Measurements on AgTe (Pnma) find a band gap of 0.73 eV (orthorhombic). r2SCANh gives orthorhombic AgTe (space group Pnma) (on the r2SCAN+rVV10 structure) a theoretical energy gap of 0.94 eV.
revTPSS predicts that PrRu4P12 (space group Im-3) has a volume of 15.3 Å³/atom.
Experiment gives CuCrO2 (R-3m) a = 2.975, c = 17.103 Å (polycrystal, XRD). r2SCAN0 gives CuCrO2 (space group R-3m) a length of lattice vector a of 2.966 Å and a length of lattice vector c of 16.996 Å.
In the lab, Y2Ti2O7 (Fd-3m) shows a formation enthalpy of -3874 kJ/mol (298 K). SCAN gives pyrochlore Y$_{2}$Ti$_{2}$O$_{7}$ (space group Fd$\bar{3}$m) an enthalpy of formation of -3.69 eV/atom.
Measurements on RuP2 (Pnnm) find an optical gap of 1.0 eV (298 K, approximate, sintered sample, diffuse reflectance). r2SCANh predicts that marcasite RuP$_{2}$ has a theoretical energy gap of 1.08 eV.
HSEsol predicts that CsTmZnTe3 (space group Cmcm) (remark: 4f levels left out) has a theoretical energy gap of 2.01 eV.
PBE0 gives matlockite-type BiOI (remark: without LO-TO splitting) a highest-frequency Γ mode without LO–TO splitting of 472 cm-1.
In experiments on Tl3AsSe3 (R3m), a = 9.8, c = 7.08 Å. B3LYP predicts that Tl3AsSe3 (space group R3m) (remark: it relaxed far from the starting structure) has a length of lattice vector a of 10.659 Å and a length of lattice vector c of 7.828 Å.
As measured, Bi2ZnB2O7 (Pba2) has a = 10.823, b = 11.016, c = 4.884 Å (293 K, diffraction, on the paper's own axes). revPBE predicts that bismuth zinc oxyborate (space group Pba2) has a length of lattice vector a of 11.056 Å, a b lattice parameter of 11.264 Å and a length of lattice vector c of 4.989 Å.
As measured, NaNO2 (Imm2) has a formation enthalpy of -359 kJ/mol (at 298 K). revPBE+D3 predicts that ferroelectric NaNO$_{2}$ has an enthalpy of formation of -0.89 eV/atom.
Experiment gives CdCr2O4 (Fd-3m) a volume of 11.34 Å³/atom (diffraction). PBE+D3 predicts that spinel CdCr2O4 (space group Fd-3m) has a volume of 11.4 Å³/atom.
HSE06 predicts that Cs2Sb (space group Pnma) (on the r2SCAN+rVV10 structure) (remark: it relaxed far from the starting structure) has a theoretical energy gap of 0.88 eV.